First-principles data

| Formula | Space group | Case | Method | Volume [Å³ per atom] | experiment |
|---|---|---|---|---|---|
| CaI2 | R-3m | - | r2SCAN+rVV10 | 40.3 | - |
| MnCo2Bi | Immm, orthorhombic | - | PBEsol | 14.0 | - |
| cubic antiperovskite Sr3SiO | - | - | BEEF-vdW | 26.1 | Sr3SiO (Pnma): volume = 25.54 Å³/atom (diffraction) |
| TiMo2S5Se | P3m1 | - | HSE06+D3(BJ) | 17.3 | - |
| GePTe3 | R-3, rhombohedral | -3% biaxial strain in the (0001) plane | rVV10 | 30.5 | - |
| TlTeS | P1, triclinic | - | HSE06 | 32.8 | - |
| InSb-I | - | +1.5% biaxial strain in the (111) plane | TPSS | 36.6 | unstrained InSb (F-43m): volume = 33.85 Å³/atom (diffraction) |
| SrPdSb | P-6m2 | +3% uniaxial strain along [1-100] | rev-vdW-DF2 | 27.5 | - |
| Mn3GaC | Pm-3m, cubic | - | r2SCAN | 12.5 | volume = 11.83 Å³/atom (diffraction) |
| In2Ga3P5 | I-4m2 | - | PBEsol | 22.1 | - |
| AsPO2F6 | P-1, triclinic | - | r2SCAN+D3(BJ) | 12.8 | - |
| HfAuCu | P4/nmm, tetragonal | - | TPSS | 16.7 | - |
| Ta2AuZn | Cmm2, orthorhombic | - | optB88-vdW | 17.1 | - |
| AlBPSb | P3m1, trigonal | +2% biaxial strain in the (0001) plane | PBEsol | 19.9 | - |
| Ag3CuAl2 | P3m1 | - | PBEsol | 15.6 | - |
| HgCd3Te4 | Pmm2, orthorhombic | - | Stillinger-Weber (force field) | 33.9 | - |